[HSE06 hybrid DFT] Sn2TeS6 [P-31m]: ε_∞ = 8.66, n = 2.94, optical anisotropy Δn = 0.902, optical reflectivity at photon energies below E_g = 0.243, electronic polarizability volume = 36.7 Å³ per formula unit
[r2SCAN meta-GGA] CdSe [Fm-3m]: dν/dP of the highest-wavenumber mode = 6.9 cm-1/GPa, mode Grüneisen parameter γ(ω_max) = 5.30, lowest mode Grüneisen parameter γ_i, excluding modes below 50 cm-1 = 5.3, K_0 = 70 GPa; vs measured: bulk modulus 74 GPa (6-coordinate, high-pressure phase)
[r2SCAN meta-GGA] Na2Si2S5 [Cmcm], 300 K: third-order anharmonic force in classically sampled thermal configurations as a percent of the harmonic force = 18, four-phonon scattering as a percentage of all scattering of heat-carrying phonons = 22, percentage contribution of tunneling to thermal conductivity = 42
[r2SCAN meta-GGA] MgO (magnesium oxide) [R-3m], 600 K: phonon frequency below which 50% of the heat is carried = 238 1/cm, phonon frequency below which 90% of the heat is carried = 410 1/cm
[r2SCAN with spin–orbit coupling] Sr2MoO5 (strontium molybdenum oxide) [P1], electrons: thermoelectric power at room temperature and a carrier density of 1e+18 cm⁻³ = -712 μV/K, thermoelectric power at room temperature and a carrier density of 1e+19 cm⁻³ = -513 μV/K, thermoelectric power at room temperature and a carrier density of 1e+20 cm⁻³ = -316 μV/K, thermoelectric power at room temperature and a carrier density of 1e+21 cm⁻³ = -130 μV/K
[r2SCAN meta-GGA] NbBO4 [I41/amd]: average volume per atom = 8.9 Å³/atom; vs measured: volume 8.81 Å³/atom (diffraction)
[r2SCAN meta-GGA] BaIn2(P2O7)2 [C2/c], 600 K: phonon frequency below which 50% of the heat is carried = 56 1/cm, phonon frequency below which 90% of the heat is carried = 291 1/cm
[r2SCAN+rVV10] Ba4P2S [Fd-3m]: gravimetric heat capacity at constant volume (298 K) = 0.262 kJ/(kg K)
[r2SCAN+rVV10] K3Ca2UTe6 (potassium calcium uranium telluride) [C2/m], 300 K: third-order anharmonic force in classically sampled thermal configurations as a percent of the harmonic force = 22, four-phonon scattering as a percentage of all scattering of heat-carrying phonons = 9, percentage contribution of tunneling to thermal conductivity = 5
[r2SCAN meta-GGA] 1:2 ordered perovskite Ba3MgTa2O9, 600 K: phonon frequency below which 50% of the heat is carried = 72 1/cm, phonon frequency below which 90% of the heat is carried = 324 1/cm
[r2SCAN meta-GGA] Na2SrV4O12 (sodium strontium vanadium oxide) [P4/nbm]: percentage change in lattice constant a for a volume change of 1% = 0.25, percent c-axis strain at 1% volumetric strain = 0.49
[HSE06 with spin–orbit coupling] MgAs2 (magnesium arsenide) [I4122]: S (undoped, 900 K) = -473 μV/K
[r2SCAN+rVV10] Ba2PtSe [R-3m], at 600 K: frequency at which the normalised accumulated lattice thermal conductivity for 100 nm crystallites reaches 50% = 41 1/cm, frequency at which the normalised accumulated lattice thermal conductivity for 100 nm crystallites reaches 90% = 91 1/cm
[r2SCAN with spin–orbit coupling] ScNb3(PO4)6 [R3], electrons (remark: The electrons are so heavy that they may hop rather than move in bands, which the calculation assumes): thermoelectric power at 900 K and a carrier density of 1e+18 cm⁻³ = -797 μV/K, thermoelectric power at 900 K and a carrier density of 1e+19 cm⁻³ = -599 μV/K, thermoelectric power at 900 K and a carrier density of 1e+20 cm⁻³ = -400 μV/K, thermoelectric power at 900 K and a carrier density of 1e+21 cm⁻³ = -199 μV/K
[r2SCAN+rVV10 and r2SCAN] In2Te3 (indium telluride) [Imm2]: largest longitudinal component of the piezoelectric stress tensor in any direction = 0.30 C m⁻², piezoelectric coefficient d_33 maximized over crystal orientation = 7.0 pC/N, max. shear d coefficient = 13.0 pC/N, absolute hydrostatic piezoelectric constant d_h = 4.7 pC/N, maximum longitudinal g coefficient = 67.0 mV m/N, maximum thickness-mode electromechanical coupling coefficient k_t² = 1.7 %
[r2SCAN+rVV10] CsRb4K3I8 (cesium rubidium potassium iodide) [R-3m]: √⟨u_c²⟩ of Cs at 298 K = 0.187 Å, u_rms,⊥c(Cs, 298 K) = 0.183 Å, √⟨u_c²⟩ of Rb at 298 K = 0.191 Å, u_rms,⊥c(Rb, 298 K) = 0.193 Å, √⟨u_c²⟩ of K at 298 K = 0.196 Å, u_rms,⊥c(K, 298 K) = 0.198 Å